With RPA@r2SCAN, we obtain for KYS2 (space group P-3m1) a formation energy of -2.22 eV/atom. With MS-PBEl, we obtain for Ag2ZnSiSe4 (space group I-4) a formation energy of -0.33 eV/atom. With HISS, we obtain for TiAgF6 (space group P-1) (+1% biaxial strain in the (001) plane) a volume of 16.2 Å³/atom. When unstrained TiAgF6 (P-1) is measured, the volume is 14.10 Å³/atom (diffraction). With r²SCAN, we obtain for ordered Rb2Se0.5Te0.5 (space group R-3m) ((11-20)-plane biaxial strain: -3.6%, cell clamped out of plane) (remark: without LO-TO splitting) a highest zone-center phonon of 120 cm-1. Calculations on TiPt2Ag (space group I4/mmm) with GGA-PBEsol yield an elastic Debye temperature of 333.6 K. With GGA-PBEsol, we obtain for Zr4PtGe (space group I422) a resistivity times mean free path, ρλ (in the basal plane) of 16.69 10⁻¹⁶ Ω m², a resistivity times mean free path, ρλ (along c) of 15.13 10⁻¹⁶ Ω m², a Poisson's ratio (Hill average) of 0.374, a longitudinal speed of sound in a polycrystal of 4.553 km/s, a transverse speed of sound in a polycrystal of 2.040 km/s and an elastic Debye temperature of 254.2 K. With PET-OMat-S (machine-learned potential), we obtain for TiIrHgAl (space group F-43m) a volume of 16.3 Å³/atom. With r2SCANh, we obtain for ε-In2S3 (-3% isotropic strain within the (11-20) plane) a calculated smallest direct gap of 1.974 eV. Experimentally, unstrained In2S3 (β, I41/amd) has a smallest direct gap of 2.03 eV (300 K, optical). Calculations on CuSi2P3 (space group Imm2) (at 12 GPa) with SOGGA yield a volume of 16.0 Å³/atom. Calculations on Au2WS4 (space group I-42m) with r2SCAN+rVV10 yield a density of 7.186 g/cm³, a mean distance to the nearest neighbour of 2.322 Å, a lattice constant a of 5.736 Å, a lattice constant c of 9.918 Å and a mean distance from the Au site to its 4 nearest neighbours of 2.479 Å. Calculations on Cu3Se2 (space group R32) with GGA-PBEsol yield a formation energy of -0.10 eV/atom. As measured, Cu3Se2 (P-421m) has a formation enthalpy of -98.9 kJ/mol (powder, 298.15 K, calorimetry). With rVV10, we obtain for GeCl2 (space group P212121) (remark: without LO-TO splitting) a highest zone-center phonon of 257 cm-1. With r²SCAN, we obtain for CrSi2 (space group Fddd) ((001)-plane biaxial strain: +3%, cell clamped out of plane) an energy relative to the unstrained cell of 28.41 meV/atom and a mean in-plane stress, positive in tension of 12.03 GPa. With HSE06+D3, we obtain for CaClI (space group C2/m) (-3% strain applied along the [001] axis) a volume of 35.3 Å³/atom. With HSE06+BSE, we obtain for H4NF (space group P-43m) (+1.5% shear strain between [110] and [001]) a binding energy of the lowest direct exciton of 1.101 eV, an energy of the lowest bright exciton of 7.479 eV and a refractive index at 589 nm with excitons of 1.613. As measured, unstrained H4NF (solid, P63mc) has a refractive index of 1.312 (long-wavelength limit, n infinity). Calculations on TiRhAl6 (space group P4/mmm) with GGA-PBEsol yield a lowest optical phonon at the zone centre (negative if imaginary) of 74.40 cm⁻¹.